DFT results

NaFeO2 (sodium ferrite) in #33
functional: r2SCAN+U
magnetic moment per atom: 0.00 μB per atom
observed: NaFeO2 (R-3m): saturation moment per atom 1.25 μB (in a saturating field, pulsed-field magnetization to 25 T)

RbGd2CuSeS3 in Cmcm
functional: r²SCAN
magnetic moment per atom: 0.00 μB per atom

PtNiMn6 in #123
functional: r²SCAN
magnetic moment per atom: 0.99 μB per atom

Bi2MoSc6 in #189
functional: r²SCAN
magnetic moment per atom: 0.00 μB per atom

SnNiFeMn in #216
functional: r²SCAN
magnetic moment per atom: 1.17 μB per atom
observed: SnNiFeMn (alloy, disordered quaternary Heusler, F-43m): saturation moment per atom 1.045 μB (magnetisation)

PtNiCo in #107
functional: r²SCAN
magnetic moment per atom: 1.03 μB per atom

MnMg3N3 in #63
functional: r²SCAN
magnetic moment per atom: 0.00 μB per atom

AlPtV6 in #200
functional: r²SCAN
magnetic moment per atom: 0.00 μB per atom